First-principles data

When rhombohedral bismuth ferrite (R3c) is calculated with r²SCAN+rVV10, the elastic tensor component C33 is 164 GPa, the elastic tensor component C44 is 40.0 GPa and the elastic tensor component C66 is 52.0 GPa. As measured, BiFeO3 (R3c) has a C44 of 40 GPa (by acoustic pump-probe spectroscopy, on a single crystal). We ran vdW-DF2 on Re2P (Pnma) and found that its elastic tensor component C33 is 386 GPa, its elastic tensor component C44 is 155 GPa and its elastic tensor component C66 is 144 GPa. When δ-titanium nitride is calculated with vdW-DF-cx, the elastic tensor component C33 is 646 GPa, the elastic tensor component C44 is 169 GPa and the elastic tensor component C66 is 169 GPa. Measurements on it find a C44 of 163 GPa (cubic). When cobalt triantimonide skutterudite is calculated with vdW-DF3-opt2, the elastic tensor component C33 is 190 GPa, the elastic tensor component C44 is 50.7 GPa and the elastic tensor component C66 is 50.7 GPa. When gamma′-Ni3Al (Pm-3m) is calculated with r2SCAN, the elastic tensor component C33 is 273 GPa, the elastic tensor component C44 is 155 GPa and the elastic tensor component C66 is 155 GPa. Measurements on it find a C44 of 125 GPa (L1_2, single crystal, 298 K). We ran PBE+D3 on body-centered cubic molybdenum and found that its elastic tensor component C33 is 496 GPa, its elastic tensor component C44 is 111 GPa and its elastic tensor component C66 is 111 GPa. In the lab, it shows a C44 of 110 GPa (bcc, single crystal, 298 K). We ran r²SCAN0 on YIG (YIG) and found that its elastic tensor component C33 is 290 GPa, its elastic tensor component C44 is 83.3 GPa and its elastic tensor component C66 is 83.3 GPa. In experiments on it, the C44 is 76.4 GPa (garnet, single crystal, 300 K). When Ni31Si12 (P321) is calculated with PBE0, the elastic tensor component C33 is 298 GPa, the elastic tensor component C44 is 58.1 GPa and the elastic tensor component C66 is 66.5 GPa. We ran MS2 on aluminum tungstate (Al2W3O12) (Pbcn) and found that its elastic tensor component C33 is 133 GPa, its elastic tensor component C44 is 52.2 GPa and its elastic tensor component C66 is 33.1 GPa. We ran PBEsol on CuSiO3·H2O dioptase and found that its elastic tensor component C33 is 166 GPa, its elastic tensor component C44 is 39.4 GPa and its elastic tensor component C66 is 40.6 GPa. We ran rev-vdW-DF2 on rock-salt magnesium sulfide and found that its elastic tensor component C33 is 148 GPa, its elastic tensor component C44 is 55.6 GPa and its elastic tensor component C66 is 55.6 GPa. We ran HSE06+D3 on ilmenite iron(II) titanate (remark: D3 may have made this false; near a switch in D3) and found that its elastic tensor component C33 is 262 GPa, its elastic tensor component C44 is 56.4 GPa and its elastic tensor component C66 is 77.0 GPa. We ran PBEsol on rutile magnesium fluoride (P4_2/mnm) and found that its elastic tensor component C33 is 195 GPa, its elastic tensor component C44 is 51.6 GPa and its elastic tensor component C66 is 94.0 GPa. Measurements on it find a C33 of 199 GPa (tetragonal, single crystal, 298 K), a C44 of 56.5 GPa (single crystal) and a C66 of 96 GPa (single crystal). When cubic barium stannate (Pm-3m) is calculated with r²SCAN+D4, the elastic tensor component C33 is 299 GPa, the elastic tensor component C44 is 105 GPa and the elastic tensor component C66 is 105 GPa. We ran revTPSS on theta-copper dialuminide and found that its elastic tensor component C33 is 214 GPa, its elastic tensor component C44 is 30.5 GPa and its elastic tensor component C66 is 55.3 GPa. We ran revTPSS on CsCl-type TmCd (Pm-3m) and found that its elastic tensor component C33 is 88.8 GPa, its elastic tensor component C44 is 53.6 GPa and its elastic tensor component C66 is 53.6 GPa. When calcium fluoride (CaF2) (Fm-3m) is calculated with MS2, the elastic tensor component C33 is 166 GPa, the elastic tensor component C44 is 34.3 GPa and the elastic tensor component C66 is 34.3 GPa. Measurements on it find a C44 of 34.09 GPa (single crystal, 273.1 K) and a C66 of 33.8 GPa (fluorite, single crystal). When zinc-blende gallium antimonide (F-43m) is calculated with MS2, the elastic tensor component C33 is 81.6 GPa, the elastic tensor component C44 is 41.4 GPa and the elastic tensor component C66 is 41.4 GPa. When GaSb (F-43m) is measured, the C44 is 43.22 GPa (single crystal, 300 K). When post-perovskite calcium iridate is calculated with vdW-DF2, the elastic tensor component C33 is 297 GPa, the elastic tensor component C44 is 56.4 GPa and the elastic tensor component C66 is 59.6 GPa. We ran r²SCANh on β-iron monoboride and found that its elastic tensor component C33 is 376 GPa, its elastic tensor component C44 is 167 GPa and its elastic tensor component C66 is 193 GPa. When Ru4LaSb12 (Im-3) is calculated with LAK, the elastic tensor component C33 is 182 GPa, the elastic tensor component C44 is 42.0 GPa and the elastic tensor component C66 is 42.0 GPa. We ran revTPSS on rutile titanium dioxide (P4_2/mnm) and found that its elastic tensor component C33 is 485 GPa, its elastic tensor component C44 is 119 GPa and its elastic tensor component C66 is 225 GPa. Measurements on it find a C33 of 484 GPa (rutile, single crystal, 293 K), a C44 of 125 GPa (rutile, single crystal, 293 K) and a C66 of 194.77 GPa (rutile, single crystal, 298 K). We ran revTPSS on dreyerite (bismuth vanadate) and found that its elastic tensor component C33 is 279 GPa, its elastic tensor component C44 is 35.1 GPa and its elastic tensor component C66 is 9.8 GPa. We ran PBE+U on hexagonal chromium monohydride (P6_3/mmc) and found that its elastic tensor component C33 is 132 GPa, its elastic tensor component C44 is 40.2 GPa and its elastic tensor component C66 is 51.5 GPa. We ran r²SCAN0 on chalcopyrite copper gallium telluride and found that its elastic tensor component C33 is 81.5 GPa, its elastic tensor component C44 is 39.0 GPa and its elastic tensor component C66 is 38.4 GPa. We ran BLYP on AgYbGe (P-62m) and found that its elastic tensor component C33 is 72.4 GPa, its elastic tensor component C44 is 34.2 GPa and its elastic tensor component C66 is 19.5 GPa. As measured, it has a C33 of 39.7 GPa (hexagonal, single crystal, 4.2 K, zero field, ultrasonic phase comparison), a C44 of 34.4 GPa (ZrNiAl type, single crystal, 4.2 K, ultrasonic phase comparison) and a C66 of 25 GPa (single crystal, 4.2 K, zero magnetic field, ultrasonic phase comparison). We ran LDA on rock-salt ytterbium telluride and found that its elastic tensor component C33 is 138 GPa, its elastic tensor component C44 is 21.6 GPa and its elastic tensor component C66 is 21.6 GPa. We ran HSE06 on lithium azide (LiN3) (C2/m) and found that its elastic tensor component C33 is 146 GPa, its elastic tensor component C44 is 1.8 GPa and its elastic tensor component C66 is 15.3 GPa. We ran PBE+U on holmium manganite (HoMnO3) (P6_3cm) and found that its elastic tensor component C33 is 286 GPa, its elastic tensor component C44 is 86.8 GPa and its elastic tensor component C66 is 40.5 GPa. When half-Heusler BiPdEr is calculated with rev-vdW-DF2, the elastic tensor component C33 is 136 GPa, the elastic tensor component C44 is 41.1 GPa and the elastic tensor component C66 is 41.1 GPa. When Ca3Fe2Si3O12 (Ia-3d) is calculated with BLYP, the elastic tensor component C33 is 229 GPa, the elastic tensor component C44 is 69.7 GPa and the elastic tensor component C66 is 69.7 GPa. When Ca3Fe2Si3O12 (Ia-3d) is measured, the C44 is 85 GPa (andradite, garnet, single crystal, 298 K, 96 mol% andradite). We ran HSEsol on zirconium germanate (ZrGeO4) (I4_1/a) and found that its elastic tensor component C33 is 355 GPa, its elastic tensor component C44 is 86.8 GPa and its elastic tensor component C66 is 111 GPa.